DFT results

Q: What does DFT-r2SCAN give for LaSn (space group Cmmm)?
A: The cell volume per atom is 30 Å³/atom.

Q: What does DFT-r2SCAN give for MgCdS2 (space group Pmn21)?
A: The cell volume per atom is 22 Å³/atom.

Task: estimate the DFT-r2SCAN result for Y3Mg2Au4 (space group Amm2).
Answer: cell volume per atom 22 Å³/atom

Q: What does DFT-r2SCAN give for Li2PuAlH8 (space group P-1)?
A: The cell volume per atom is 9 Å³/atom.

Q: What does r2SCAN+U give for EuV(PO4)2 (space group C2/m)?
A: The cell volume per atom is 12 Å³/atom.

In experiments on Ag9GaSe6 (P213), the volume is 21.52 Å³/atom (diffraction).
Q: What does DFT-r2SCAN give for argyrodite Ag9GaSe6 (space group P213)?
A: The cell volume per atom is 22 Å³/atom.

Q: What does DFT-r2SCAN give for KAlPH (space group P63mc)?
A: The cell volume per atom is 20 Å³/atom.

Task: estimate the DFT-r2SCAN result for TlCu7S4 (space group P4/n).
Answer: cell volume per atom 16 Å³/atom

Q: What does r2SCAN+U give for AgCu3Co4O12 (space group Im-3)?
A: The cell volume per atom is 9 Å³/atom.

Task: estimate the r2SCAN+rVV10 result for C7H5AgN2 (space group P21/c).
Answer: cell volume per atom 10 Å³/atom

Q: What does r2SCAN+rVV10 give for Rb2SiSeS2 (space group C2/m)?
A: The cell volume per atom is 30 Å³/atom.

Q: What does DFT-r2SCAN give for Sc4Ge2C (space group I4/mmm)?
A: The cell volume per atom is 19 Å³/atom.